Calculated properties

| Crystal | Symmetry | Functional | Bulk modulus [GPa] | experimental value |
|---|---|---|---|---|
| NiCsO2 | Pbca | r2SCAN+U | 69 | - |
| IrBaLi | P-6m2 | r2SCAN meta-GGA | 44 | - |
| NaSi2N3 | Cmc21 | r2SCAN+rVV10 | 202 | - |
| ThSiO4 | I41/a | r2SCAN meta-GGA | 205 | - |
| MgV2N3 | R-3m | r2SCAN meta-GGA | 268 | - |
| NaSi2As3 | Cc | r2SCAN meta-GGA | 50 | - |
| KNaV2Mo2O12 | P1 | r2SCAN+rVV10 | 66 | - |
| PdPr6La | P-6m2 | r2SCAN meta-GGA | 29 | - |
| CrN (chromium nitride) | P63/mmc | r2SCAN meta-GGA | 265 | CrN (Pnma): bulk modulus = 243 GPa (zero-pressure modulus from compression) |
| Ta2MoTc2 | Cmmm | r2SCAN meta-GGA | 272 | - |
| Ti6FeSbO16 | Pmmm | r2SCAN+U | 227 | - |
| Tl5Pd3Na | P6/mmm | r2SCAN meta-GGA | 50 | - |
| Zr2Sc | Immm | r2SCAN meta-GGA | 74 | - |
| Ir2CdO4 | Fd-3m | r2SCAN meta-GGA | 188 | - |
| AuTlS | C2/m | r2SCAN meta-GGA | 24 | - |
| ordered Ba0.5Ca0.5NiH3 | Fm-3m | DFT (PBEsol) | 89 | - |
| AlRh4Sc3 | P4/nmm | r2SCAN meta-GGA | 164 | - |
| Mo3Zr2Ge4 | P21/c | r2SCAN meta-GGA | 180 | - |
| TaOBr3 (tantalum oxytribromide) | C2/m | r2SCAN meta-GGA | 17 | - |
| NiCu5Cs2Se6 | P-4m2 | r2SCAN meta-GGA | 58 | - |
| ScAgO2 | P2/c | r2SCAN meta-GGA | 133 | - |
| MoTiC2 | P63/mmc | r2SCAN meta-GGA | 317 | - |
| CaAs2O6 | Pnma | r2SCAN meta-GGA | 178 | - |
| MnB (manganese monoboride) | I41/amd | r2SCAN meta-GGA | 250 | - |